Calculated properties

Measurements on C (P63/mmc) find a volume of 8.82 Å³/atom (diffraction). Within GFN1-xTB (tight binding), graphite (C) (space group P63/mmc) is found to have a mean atomic volume of 8.6 Å³ per atom.